{"formula": "niobium arsenide (NbAs)", "sg": "I41md, #109", "experiment": "volume = 17.39 Å³/atom (diffraction)", "xc": "DFT-PBE", "volume [Å³ per atom]": 18.0}
{"formula": "magnesium zinc telluride (MgZn2Te3)", "sg": "P3m1, #156", "case": "+0.8% biaxial strain in the (11-20) plane", "xc": "DFT (r2SCAN)", "volume [Å³ per atom]": 30.5}